Computed values

Ni1 W1 (P4/mmm, No. 123) (under biaxial strain of -3.6% in the (001) plane) was studied in GGA-PBE (remark: without LO-TO splitting), where its highest zone-center phonon frequency equals 269 cm⁻¹. Al1 N6 Sc5 (C2/m, No. 12) (+1% [100] uniaxial strain) was studied in GGA-PBE (remark: doubtful: the gap is so narrow that the bands may be inverted), where its hole mass (harmonic mean over directions) equals 0.333 m_e. Within GGA-PBEsol, ilmenite cadmium metatitanate (R-3, No. 148) (under biaxial strain of +2% in the (0001) plane) is found to have an energy relative to the unstrained cell of 9.281 meV/atom and a mean in-plane stress, positive in tension of 6.452 GPa. Within GGA-PBE, GeSi2O6 (C222) (at 4 GPa) is found to have a lattice constant a of 5.117 Å, a lattice constant b of 8.943 Å, a lattice constant c of 5.664 Å, a density of 2.880 g/cm³, a mean distance to the nearest neighbour of 1.626 Å and a change in volume of -3.306 %. KInClBr (P4mm) was studied in r2SCAN meta-GGA, where its hole mass (harmonic mean over directions) equals 1.143 m_e. Experimentally, Mg2GeO4 (Fd-3m) has a volume of 10.01 Å³/atom (diffraction). magnesium orthogermanate (Mg2GeO4) (Fd-3m, No. 227) was studied in PET-MAD-S 1.6+D3(BJ) (machine-learned potential), where its volume equals 9.9 Å³ per atom. Co3 Fe1 Mn1 Pt3 (R-3m, No. 166) (using the MnFeCo3Ni3 cell parameters) was studied in WC, where its density of states within about 0.2 eV of the Fermi level equals 1.194 states/eV per atom, its spin polarisation near the Fermi level equals 29.37 % and its largest spin moment on one atom equals 2.342 μB. Within GGA-PBE, RbInTe2 (I4/mcm) is found to have a density of 4.923 g/cm³, a mean distance to the nearest neighbour of 3.080 Å, a lattice constant a of 9.042 Å, a lattice constant c of 7.516 Å and a mean distance from the Rb site to its 10 nearest neighbours of 3.834 Å. WMoS4 (R3m) (-2.4% biaxial strain in the (0001) plane) was studied in GFN1-xTB (tight binding) (remark: doubtful: it relaxed to a cell whose proportions differ from the given one's by over 8%), where its hole mass (harmonic mean over directions) equals 0.807 m_e, its energy relative to the unstrained cell equals 14.17 meV/atom and its mean in-plane stress, positive in tension equals -5.717 GPa. Measurements on PbTiO3 (P4mm) find a = 3.899, c = 4.153 Å (tetragonal perovskite) and a density of 7.82 g/cm³ (macedonite, tetragonal, natural mineral). Within GGA-PBEsol, tetragonal PbTiO3 (P4mm) is found to have a lattice constant a of 3.876 Å, a density of 7.999 g/cm³, a mean distance to the nearest neighbour of 1.999 Å and a longest distance from O to its first shell of neighbours of 1.968 Å. Cd7 Sn1 (P4/mmm, No. 123) was studied in r2SCAN meta-GGA, where its volume equals 22.6 Å³ per atom. Al1 As1 Ga2 P2 (P3m1, No. 156) was studied in MACE-MPA-0+D3(BJ) (machine-learned potential), where its lowest optical phonon at the zone centre (negative if imaginary) equals 65.72 cm⁻¹. Experiment gives CdSe (F-43m) a density of 5.674 g/cm³ (sphalerite) and a = 6.05 Å (cubic, 300 K). zinc-blende cadmium(II) selenide (F-43m, No. 216) was studied in DFT-LDA, where its density equals 5.837 g/cm³, its mean distance to the nearest neighbour equals 2.605 Å, its lattice constant a equals 6.016 Å and its mean distance from the Cd site to its 4 nearest neighbours equals 2.605 Å. O6 Ru1 Sn1 Sr2 (P4/mmm, No. 123) was studied in GGA-PBE, where its lattice constant a equals 4.011 Å, its lattice constant c equals 8.200 Å, its density equals 6.181 g/cm³ and its mean distance to the nearest neighbour equals 2.170 Å. Al2 As1 Ga1 Sb2 (P3m1, No. 156) was studied in PBE+D3(BJ) (remark: without LO-TO splitting), where its highest zone-center phonon frequency equals 361 cm⁻¹. Cu1 O6 Sc1 Zr2 (I-42m, No. 121) was studied in GGA-PBEsol, where its mean electron effective mass equals 0.45 electron masses. Within GGA-PBEsol, Mo1 Te8 W3 (P-6m2, No. 187) (+2.4% strain along [11-20], no Poisson relaxation) (remark: doubtful) is found to have a hole mass (harmonic mean over directions) of 1.312 m_e. Bi1 Sb1 Se1 Te2 (Imm2, No. 44) was studied in GGA-PBE, where its formation energy equals -0.03 eV per atom. Experimentally, GaTe (P63/mmc) has a smallest direct gap of 1.45 eV (film, optical transmission). beta-gallium monotelluride was studied in r2SCAN meta-GGA, where its calculated smallest direct gap equals 0.951 eV. CdCl2 (I-42d) was studied in GGA-PBE, where its elastic constant C33 equals 10.40 GPa, its elastic constant C44 equals 3.86 GPa, its Poisson's ratio (Hill average) equals 0.274, its longitudinal speed of sound in a polycrystal equals 1.494 km/s, its transverse speed of sound in a polycrystal equals 0.834 km/s and its elastic Debye temperature equals 84.94 K. Within PET-OMAD-S (machine-learned potential), Ge5 N8 Sn1 (Pm, No. 6) (shear strain of +1.8% between the [001] and [010] directions) is found to have an energy relative to the unstrained cell of 0.656 meV/atom and a shear stress of 0.953 GPa. Within PET-OMat-S (machine-learned potential), Al2 Mg3 Pd3 (Pmm2, No. 25) is found to have a lowest optical phonon at the zone centre (negative if imaginary) of 57.72 cm⁻¹. Within r2SCAN meta-GGA, Ni3Cu3Sn2 (R3m) (at 20 GPa) is found to have a density of states within about 0.2 eV of the Fermi level of 0.388 states/eV per atom. As1 Bi1 Mg3 (Cmme, No. 67) was studied in GGA-PBE, where its formation energy equals -0.28 eV per atom. Within GFN1-xTB (tight binding), B2 lead monotelluride is found to have an energy relative to the rocksalt structure of 179.3 meV/atom. In experiments on W (Im-3m), the bulk modulus is 323.2 GPa (bcc). body-centered cubic wolfram was studied in optB88-vdW, where its bulk modulus equals 303 GPa. Al1 Cu1 (Pm-3m, No. 221) was studied in SCAN, where its density of states within about 0.2 eV of the Fermi level equals 0.276 states/eV per atom and its mean Fermi velocity equals 9.411 10⁵ m/s. Within GGA-PBEsol, Ge4 Ti1 V1 (F222, No. 22) is found to have a density of states within about 0.2 eV of the Fermi level of 0.445 states/eV per atom. Within r²SCAN+rVV10, Al1 Cu2 O4 Sc1 (P-3m1, No. 164) is found to have a formation energy of -2.40 eV per atom. Ba2ZrTiO6 (P4/mmm) (+3% biaxial strain in the (110) plane) was studied in rigid-ion Morse (force field), where its energy relative to the unstrained cell equals 20.60 meV/atom and its mean in-plane stress, positive in tension equals 7.509 GPa. Within LDA+SOC, AuCu3-type LaPd3 (remark: doubtful) is found to have a density of states within about 0.2 eV of the Fermi level of 0.241 states/eV per atom. Within GGA-PBE, Ge3 N8 Si3 (Pm, No. 6) (under biaxial strain of -2.4% in the (001) plane) is found to have a volume of 11.3 Å³ per atom.